| Compound | Space group | Functional | Volume [Å³ per atom] | observed |
|---|---|---|---|---|
| ThHg2Sn | I4/mmm | r2SCAN | 25.8 | - |
| MgMnTe2 | P-4m2 | r2SCAN | 32.6 | - |
| Rb2CaCl4 | I4/mmm | r2SCAN+rVV10 | 32.6 | - |
| Hf2TiC3 | P-3m1 | r2SCAN | 11.7 | - |
| La2Mn2O3S2 | I4/mmm | r2SCAN | 16.9 | - |
| body-centered cubic SF6 | - | r2SCAN+rVV10 | 13.3 | SF6 (C2/m): volume = 12.64 Å³/atom (diffraction) |
| Rb2Se2O5 | P1 | r2SCAN | 21.1 | - |
| NaZnP | P4/nmm | r2SCAN | 18.6 | - |
| Zr2MoCd | Fm-3m | r2SCAN | 20.0 | - |
| SrCo3O6 | Cmcm | r2SCAN | 11.8 | - |
| LiCuPO4 | I-4 | r2SCAN+U | 11.4 | - |
| BaAl2C2 | P-3m1 | r2SCAN | 15.3 | - |
| LT-Mg2NiH4 | - | r2SCAN | 9.5 | Mg2NiH4 (C2/m): volume = 9.81 Å³/atom (diffraction) |
| CuInSnSe4 | I-4 | r2SCAN+rVV10 | 26.3 | - |
| Sr3Pd4As4 | Pmmm | r2SCAN+rVV10 | 21.4 | - |
| Ti2NbC3 | Immm | r2SCAN | 10.5 | - |